formula, space group, system, observed, functional, remark, result
litharge (lead(II) oxide), -, uniaxial [100] strain of +1%, -, LDA, -, "energy relative to the unstrained cell 0.057 meV/atom; uniaxial stress, positive in tension 0.096 GPa"
orthorhombic Al5 Co1 Cu2 Ni1 Ru1, Amm2, uniaxial [001] strain of -1.2%, -, r2SCAN, -, net moment 0.05 μB per atom
hexagonal Mn1 Mo1 Ni6, P-6m2, -, -, PBEsol, -, energy of formation -0.07 eV per atom
MgPb3S3Se, R3m, +1.5% biaxial strain in the (0001) plane, -, HSE06, -, calculated band gap 0.96 eV
rhombohedral Bi1 Sb1 Se1 Te2, R3m, -, -, r2SCAN+D3(BJ), -, volume 31.8 Å³ per atom
monoclinic Ag2 Au1 Sb4, C2/m, -, -, r2SCAN, -, lattice constant a 7.803 Å; lattice constant b 4.552 Å; lattice constant c 10.14 Å; density 8.530 g/cm³; mean distance to the nearest neighbour 2.847 Å; β of the conventional cell 103.5 °
tetragonal ordered Sn0.5Ge0.5S, P4/mmm, -, -, LDA, -, shear modulus (Hill average) 38.49 GPa; Young's modulus (Hill average) 97.43 GPa; elastic constant C11 117.6 GPa; elastic constant C12 75.10 GPa; elastic constant C13 14.41 GPa; elastic constant C33 180.8 GPa
AuGaCl4, P-1, -, -, r2SCAN+D3(BJ), doubtful, hole mass (harmonic mean over directions) 4.033 m_e
tetragonal Na4 O5 U1, I4/m, -, -, HSE06, -, calculated band gap 4.11 eV
orthorhombic ordered Ge0.25Si0.75O2, Cmmm, in the SnSi3O8 lattice, -, G0W0+BSE, -, refractive index at 589 nm with excitons 1.873
Pb2HfO4, I4/mmm, -, -, HSE06, -, density 10.14 g/cm³; mean distance to the nearest neighbour 2.152 Å; lattice constant a 4.101 Å; lattice constant c 12.80 Å; mean distance from the Pb site to its 9 nearest neighbours 2.808 Å
Mn4NiGa5, P4/mmm, on the lattice of Mn4NiAl5, -, r2SCAN, -, reflectance at 589 nm 49.20 %; refractive index at 589 nm 3.041; extinction coefficient at 589 nm 2.760; refractive index at 193 nm 1.956; extinction coefficient at 193 nm 2.767
tetragonal As1 Ni1 Zn1, P4/nmm, -, -, revTPSS, doubtful: it includes the strain energy of another functional's geometry, energy relative to the F-43m structure -38.05 meV/atom
orthorhombic C6H13ClN2, Cmc2_1, -, "volume = 8.63 Å³/atom (295 K, diffraction)", HSE06+D3(BJ), -, volume 8.2 Å³ per atom
triclinic C5H7N11O6, P-1, 0.5 GPa, -, r2SCAN+D3(BJ), doubtful, mean electron mass 4.01 electron masses
In2Ga3P4Sb, Cm, +1.2% uniaxial strain along [010], -, GAM, -, hole mass (harmonic mean over directions) 0.187 m_e
HfZrCo2Ni2Zn2, P-4m2, -, -, HISS, -, calculated band gap 0.00 eV
cubic Au1 Mg1 Sb1, F-43m, (001) plane strained biaxially by -2%, -, PET-OMAD-S (machine-learned potential), without LO-TO splitting, top optical phonon 209 cm⁻¹
orthorhombic O1 Pb2 S1, Pmma, -, -, WC, without LO-TO splitting, top optical phonon 299 cm⁻¹
WPt7, I4/mmm, -, -, PBEsol, -, volume 15.1 Å³ per atom
rhombohedral Al5 Cu2, R-3m, -, -, EAM (force field), -, volume 15.4 Å³ per atom
tetragonal Ge1 O3 Zr1, P4mm, -, -, PBEsol, -, calculated band gap 1.39 eV
UIrSi2, Immm, -, -, PBEsol, -, density of states within about 0.4 eV of the Fermi level 1.521 states/eV per atom; spin polarisation near the Fermi level 62.91 %; largest spin moment on one atom 1.656 μB
hexagonal F4 O2 Os1, P6_1, -, -, r2SCAN+D3(BJ), without LO-TO splitting, top optical phonon 1022 cm⁻¹
monoclinic Al1 Ga2 O6 Sc1, C2/m, -, -, CAM-B3LYP, -, calculated band gap 6.86 eV
Ru2NiAl3, P4/mmm, "+1.6% uniaxial strain along [001], other dimensions held", -, AM05, -, calculated band gap 0.00 eV
rhombohedral C4 Cl3 Co1 O4 Sn1, R3, -, -, rVV10, doubtful, hole mass (harmonic mean over directions) 7.387 m_e
monoclinic C1 Ge2 Mo1 W1 Y2, Cm, uniaxial [001] strain of -1.5%, -, PET-OMAD-S (machine-learned potential), -, "energy relative to the unstrained cell 1.345 meV/atom; uniaxial stress, positive in tension -1.675 GPa"
orthorhombic bismuth oxysulfide, Pnnm, -, -, r2SCAN, doubtful: the cell may not be fully relaxed, mean electron mass 0.21 electron masses
tetragonal Fe4 Ga1 Ge1 Ni2, P-4m2, -, -, PBEsol, -, net moment 1.21 μB per atom
CS2, P-3m1, -, -, HSE06, doubtful: it includes the strain energy of another functional's geometry, energy relative to the Cmce structure 1325 meV/atom
tetragonal Ag3 Nb1, P4/nmm, in the HfAg3 lattice, -, PBEsol, -, density of states within about 0.2 eV of the Fermi level 0.528 states/eV per atom